DFT results

formula & space group & expt. & method & G [GPa] & Young's modulus [GPa] \\
\hline
PbSBr & C2/m & - & r2SCAN+rVV10 & 10 & 27 \\
Ta$_{2}$V$_{3}$Si & No. 194 & - & GGA-PBEsol & 82 & 217 \\
Ni$_{2}$HfSb & No. 194 & - & r2SCAN+rVV10 & 72 & 190 \\
double perovskite La$_{2}$NiIrO$_{6}$ & - & - & r2SCAN+U & 55 & 150 \\
Ag$_{5}$Al$_{4}$ & No. 63 & - & r²SCAN & 37 & 100 \\
ordered Sn$_{0.125}$Si$_{0.875}$ & No. 215 & - & r2SCAN+rVV10 & 59 & 145 \\
1:2 ordered perovskite Ba$_{3}$ZnTa$_{2}$O$_{9}$ & - & - & r²SCAN & 74 & 190 \\
BaCuTe$_{2}$ & No. 14 & - & r²SCAN & 14 & 36 \\
SrNb2O6 & Fm-3m & - & r2SCAN+rVV10 & 115 & 292 \\
Hf2IrN2 & I4/mmm & - & GGA-PBEsol & 151 & 386 \\
Ba8Sr7TcO2(O2)15 & P1 & - & r²SCAN & 26 & 69 \\
Ba$_{2}$WO$_{5}$ & No. 62 & - & r²SCAN & 48 & 122 \\
K$_{2}$Cd$_{2}$O$_{3}$ & No. 14 & - & r²SCAN & 18 & 48 \\
VFe$_{2}$Be & No. 225 & - & r²SCAN & 117 & 298 \\
EuLu$_{2}$O$_{4}$ & No. 62 & - & r²SCAN & 76 & 192 \\
AgSbSe & No. 62 & - & r2SCAN+rVV10 & 8 & 24 \\
CaHf$_{2}$P$_{3}$ & No. 194 & - & r²SCAN & 71 & 173 \\
BaCaFeF$_{7}$ & No. 14 & - & r2SCAN+U & 24 & 62 \\
Ta$_{2}$V$_{2}$C$_{3}$ & No. 12 & - & r²SCAN & 144 & 361 \\
CdIn3AsTe4 & P1 & - & r2SCAN+rVV10 & 17 & 44 \\
Ti$_{15}$RuS$_{32}$ & No. 166 & - & r²SCAN & 30 & 76 \\
SrIr$_{4}$Bi$_{12}$ & No. 204 & - & r2SCAN+rVV10 & 40 & 104 \\
Ti$_{4}$Al$_{2}$CN & No. 164 & Ti2AlC0.5N0.5 (alloy, P63/mmc): shear modulus 124 GPa (polycrystal, ultrasound), Young's modulus 290 GPa (300 K, resonant ultrasound spectroscopy) & r²SCAN & 123 & 291 \\
Dy$_{3}$Cu$_{4}$Sn$_{4}$ & No. 71 & - & r²SCAN & 52 & 131 \\